We ran HSE06@PBE on ordered ZnS0.5Te0.5 (space group P3m1) (+1% biaxial strain in the (0001) plane) and found that its theoretical smallest direct gap is 1.091 eV.
We ran HSE06 on B1 CaTe (at 2 GPa) and found that its theoretical smallest direct gap is 3.458 eV.
We ran GW (G0W0@PBEsol) on rock-salt CsF (space group Fm-3m) (-3% biaxial strain in the (001) plane) and found that its theoretical smallest direct gap is 8.469 eV.
When zinc-blende BSb is calculated with WC, the theoretical smallest direct gap is 2.609 eV.
In the lab, unstrained GaAs (F-43m) shows a band gap of 1.42 eV (300 K, bulk). We ran GW (G0W0@PBE) on zinc-blende GaAs (space group F-43m) (-3% biaxial strain in the (001) plane) and found that its theoretical smallest direct gap is 1.488 eV.
As measured, unstrained ScCuS2 (P3m1) has a smallest direct gap of 2.3 eV (optical absorption). When ScCuS2 (space group P3m1) (+1.6% uniaxial strain along [0001]) is calculated with GW (G0W0@PBE), the theoretical smallest direct gap is 2.526 eV.
We ran GGA-PBEsol on LiPO3 (space group R-3c) and found that its theoretical smallest direct gap is 4.229 eV.
Measurements on Mg0.5Zn0.5O (alloy, P63mc) find a band gap of 4.5 eV (film). When ordered Mg0.5Zn0.5O (space group P4/mmm) (+2.4% biaxial strain in the (001) plane, other dimensions held) is calculated with AM05, the theoretical smallest direct gap is 2.412 eV.
We ran GGA-PBE on B2AlSb3 (space group I-4m2) and found that its theoretical smallest direct gap is 0.316 eV.
When ordered Ga0.5Al0.5N (space group R3m) (-1% uniaxial strain along [1-100]) is calculated with HSE06@PBE, the theoretical smallest direct gap is 3.992 eV.
When Mg3Sb2 (space group P-3m1) (-1% uniaxial strain along [11-20]) is calculated with GGA-PBEsol (remark: doubtful: the gap is so narrow that the bands may be crossed or inverted), the theoretical smallest direct gap is 1.124 eV.
When half-Heusler TiNiSn (space group F-43m) (at 2.5 GPa) is calculated with GGA-PBEsol, the theoretical smallest direct gap is 1.218 eV.
As measured, unstrained C (diamond, Fd-3m) has a smallest direct gap of 7.3 eV (298 K). We ran GGA-PBE on cubic diamond (C) (-1.6% biaxial strain in the (001) plane) and found that its theoretical smallest direct gap is 5.504 eV.
We ran HSE06@PBE on ordered Mg0.5Hg0.5S (space group P-4m2) and found that its theoretical smallest direct gap is 2.126 eV.
When Al2InN3 (space group P-3m1) is calculated with GW (G0W0@PBE), the theoretical smallest direct gap is 3.987 eV.
We ran HSE06@PBE on BAl2P3 (space group Imm2) and found that its theoretical smallest direct gap is 1.879 eV.
As measured, SiO2 (P42/mnm) has an optical gap of 8.75 eV (single crystal, 290 K, optical absorption threshold). We ran revPBE on β-cristobalite SiO2 (space group I-42d) and found that its theoretical smallest direct gap is 6.619 eV.
Experimentally, unstrained Cd0.5Zn0.5Se (alloy, F-43m) has a band gap of 2.1 eV (experimental value quoted from Adachi's 2009 compilation). We ran PBE+D3 on ordered Cd0.5Zn0.5Se (space group P-4m2) (-3% uniaxial strain along [001]) and found that its theoretical smallest direct gap is 0.842 eV.
As measured, Rb2SnCl6 (Fm-3m) at ambient pressure has an optical gap of 4.42 eV (powder, diffuse reflectance). We ran HSE06@PBE on vacancy-ordered double perovskite Rb2SnCl6 (at 0.5 GPa) and found that its theoretical smallest direct gap is 3.823 eV.
When unstrained NaCl (rocksalt, Fm-3m) is measured, the band gap is 8.4 eV (80 K, direct, Γ15(3/2)-Γ1 interband threshold, optical absorption). When rock-salt NaCl (space group Fm-3m) (+1.6% uniaxial strain along [110], other dimensions held) is calculated with PBE+D3(BJ), the theoretical smallest direct gap is 4.999 eV.
Experimentally, unstrained AlH3 (R-3c) has an optical gap of 3.72 eV (powder, UV-vis diffuse reflectance absorption edge). We ran r²SCAN on alpha-alane (AlH3) (+2% biaxial strain in the (10-10) plane) and found that its theoretical smallest direct gap is 2.770 eV.
We ran LAK on Li2PdO2 (space group Immm) (-2.25% uniaxial strain along [010], other dimensions held) and found that its theoretical smallest direct gap is 2.167 eV.
We ran GW (G0W0@PBE) on antifluorite Li2Se (space group Fm-3m) (at 3 GPa) and found that its theoretical smallest direct gap is 5.471 eV.
When unstrained LiCl (NaCl structure, Fm-3m) is measured, the band gap is 9.4 eV. We ran GW (G0W0@LDA) on rock-salt LiCl (space group Fm-3m) (+1.2% biaxial strain in the (001) plane) and found that its theoretical smallest direct gap is 9.088 eV.
We ran r²SCAN on SrMg2N2 (space group P-3m1) (+0.8% biaxial strain in the (0001) plane) and found that its theoretical smallest direct gap is 2.363 eV.
When B2AlN3 (space group P3m1) is calculated with HSE06+D3(BJ), the theoretical smallest direct gap is 5.581 eV.
When ordered Al0.25Sc0.25In0.5N (space group I-4m2) is calculated with LDA, the theoretical smallest direct gap is 1.022 eV.
When KLiSe (space group P4/nmm) is calculated with HSE06, the theoretical smallest direct gap is 3.698 eV.
Measurements on unstrained ZnO (P63mc) find a band gap of 3.37 eV (powder, 10 K, photoluminescence). We ran HSE06@PBE on wurtzite ZnO (space group P63mc) (+1.2% biaxial strain in the (0001) plane) and found that its theoretical smallest direct gap is 2.589 eV.
Experiment gives KBr (Fm-3m) a band gap of 7.5 eV (NaCl structure, approximate value). When rock-salt KBr is calculated with GW (G0W0@LDA), the theoretical smallest direct gap is 7.030 eV.
When ordered Sc0.5Al0.5N (space group P-4m2) (-2.4% biaxial strain in the (001) plane) is calculated with r2SCAN+rVV10, the theoretical smallest direct gap is 3.439 eV.
When AlBN2 (space group P-4m2) (+3% biaxial strain in the (001) plane) is calculated with HSE06@PBE, the theoretical smallest direct gap is 4.208 eV.